CdHgZn6S8 (P3m1), +4.5% shear strain between [11-20] and [1-100]
functional: PBEsol
hole effective mass (harmonic mean over directions): 0.446 m₀
strain energy Es: 3.488 meV atom⁻¹
τ_shear: 1.206 GPa

α-PbO2-type MgH₂, -1% isotropic strain within the (001) plane
functional: PBE
unit cell dimension a: 4.451 Å
lattice constant b: 5.378 Å
c-axis length: 4.945 Å
mass per unit volume: 1.477 g/cm³
average nearest-neighbor distance: 1.904 Å
shortest bond length from Mg to its first coordination sphere: 1.904 Å
lab value: MgH2 (Pbcn): a = 4.521, b = 5.438, c = 4.934 Å (295 K, powder diffraction, on the paper's own axes); unstrained MgH2 (P42/mnm): density 1.45 g/cm³

HgZnSeTe (R3m)
functional: PBE
softest optical mode frequency at q = 0 (negative if unstable): 30.73 cm-1

TiVO₄ (No. 119), -1% isotropic strain within the (110) plane
functional: PBEsol
lattice strain Δd/d0 of the (110) planes: 1.039 %

cassiterite (SnO₂), shear strain of +3.6% between the [001] and [100] directions
functional: MACE-MPA-0 (machine-learned potential)
remark: without LO-TO splitting
ω_max(Γ): 707 cm-1
lab value: unstrained SnO2 (P42/mnm): highest zone-centre phonon 781 cm⁻¹ (Raman)

Co₂PtNiSi₄ (No. 6), at 3 GPa
functional: PBE
mean atomic volume: 13 A^3/atom

MoCrO4 (Cmm2), +2% uniaxial strain along [100], other dimensions held
functional: PBE
total magnetic moment per atom: 0.0 μB per atom

GaAl2BN4 (Pm)
functional: HSE06@PBE
calculated band gap: 5.1 eV

MnCoNi (No. 156), -1.5% isotropic strain within the (0001) plane
functional: MEAM (force field)
mean atomic volume: 11 A^3/atom

CaSO₄ (No. 216), -2% uniaxial deformation along [111]
functional: PBE
remark: without LO-TO splitting
ω_max(Γ): 1062 cm-1
lab value: unstrained CaSO4 (Cmcm): highest zone-centre phonon 1160 cm⁻¹ (Raman)

Hf₂VSiO₈ (No. 115), at 1.5 GPa
functional: PBEsol
calculated band gap: 0.0 eV

CrMoN₂ (No. 164), -2.25% isotropic strain within the (112̄0) plane
functional: MACE-MPA-0 (machine-learned potential)
mean atomic volume: 9 A^3/atom

HfZr₂Se₆, two-dimensional crystal
functional: optB88-vdW
calculated Eg^dir: 1.237 eV

ScSr₂TaO₆ (No. 25), +1.5% [100] uniaxial strain, lateral dimensions fixed
functional: PBE
remark: doubtful
maximum first-shell bond length around tantalum: 2.101 Å

HfMoN₂ (No. 164), P3̄m1 atomic arrangement with 8% mixed pairs
functional: PBEsol
formation energy: -1.0 eV atom⁻¹

PbSn₄SeTe₄ (No. 139), +1% isotropic strain within the (001) plane
functional: PBEsol
unit cell dimension a: 4.463 Å
c-axis length: 31.25 Å
mass per unit volume: 6.783 g/cm³
average nearest-neighbor distance: 3.092 Å
shortest bond length from Se to its first coordination sphere: 2.990 Å
maximum first-shell bond length around selenium: 3.156 Å

AlWN₂ (No. 164)
functional: PBE
average DOS within approximately ±0.2 eV of the Fermi level: 0.233 states/eV per atom
⟨vF⟩: 7.300 10⁵ m/s

ordered WGe₀.₅Si₁.₅ (No. 12)
functional: LDA (VWN)
average DOS within approximately ±0.4 eV of the Fermi level: 0.166 states/eV per atom

K₄CdP₂ (No. 166)
functional: LDA
unit cell dimension a: 5.512 Å
c-axis length: 26.48 Å
mass per unit volume: 2.365 g/cm³
average nearest-neighbor distance: 2.848 Å
shortest bond length from P to its first coordination sphere: 2.369 Å
maximum first-shell bond length around phosphorus: 2.369 Å
lab value: a = 5.681 Å (single crystal, single-crystal X-ray diffraction)

Ge5SiN8 (F-43m), +1.5% uniaxial strain along [001], other dimensions held
functional: PBE
average nearest-neighbor distance: 1.908 Å
shortest bond length from Si to its first coordination sphere: 1.839 Å
maximum first-shell bond length around silicon: 1.839 Å

GeSnN2 (R-3m), at 2.5 GPa
functional: PBE
calculated band gap: 0.0 eV

β-NiZn (No. 221)
functional: optB86b-vdW
remark: without LO-TO splitting
ω_max(Γ): 241 cm-1

rock-salt ScN
functional: MACE-MPA-0 (machine-learned potential)
polycrystalline shear modulus in the Voigt-Reuss-Hill approximation: 164.3 GPa
VRH Young's modulus: 383.8 GPa
c11: 387.7 GPa
c12: 94.81 GPa
c44: 177.5 GPa
Hill-averaged Poisson ratio: 0.168

ZrHf₂S₄Se₂ (No. 156)
functional: PBE+D3(BJ)
calculated Eg^dir: 1.210 eV